DFT results

crystal  space group  case  theory  remark  result  experiment
zincblende cadmium telluride  F4̄3m, no. 216  -  r²SCAN  -  theoretical band gap 1.17 eV  band gap = 1.5 eV (bulk)
intermetallic BaCoIrCu  Cm, no. 8  -  r²SCAN  -  net magnetic moment 0.45 μB/atom  -
magnesium europium arsenide (Mg₂EuAs₂)  P3̄m1, no. 164  -1% biaxial strain in the (0001) plane  CHGNet 0.3.0 (machine-learned potential)  without LO-TO splitting  highest zone-center phonon frequency 225 cm-1  -
ZrCoBi  F-43m  +2% uniaxial strain along [110]  HSE  -  theoretical smallest direct gap 2.284 eV  -
Cs₂FeCdC₆N₆  Fm3̄m, no. 225  -  HSE  -  volume 19.6 Å³/atom  -
intermetallic MnWV₄  I4̄m2, no. 119  -  HSE  -  volume 14.0 Å³/atom  -
rutile lead dioxide  -  -  MACE-MPA-0 (machine-learned potential)  -  volume 14.9 Å³/atom  volume = 13.87 Å³/atom (diffraction)
Al3AsSb2  Pmm2  -  PET-OMat-S+D3(BJ) (machine-learned potential)  -  volume 26.9 Å³/atom  -
bismuth tungstate  Aea2, no. 41  -  GGA-PBEsol  -  volume 13.8 Å³/atom  Bi2WO6 (Pca21): volume = 13.55 Å³/atom (diffraction)
intermetallic Ti₅Ga  Cmmm, no. 65  -  GGA-PBEsol  -  bulk modulus 122 GPa  -
β-silicon nitride  P6₃/m, no. 176  -0.75% uniaxial strain along [11-20]  r²SCAN  without LO-TO splitting  highest zone-center phonon frequency 1073 cm-1  unstrained Si3N4 (P63/m): highest zone-centre phonon = 1047 cm⁻¹ (Raman)
In2GaAlSb3As  P1  -  HISS  -  theoretical band gap 1.19 eV  -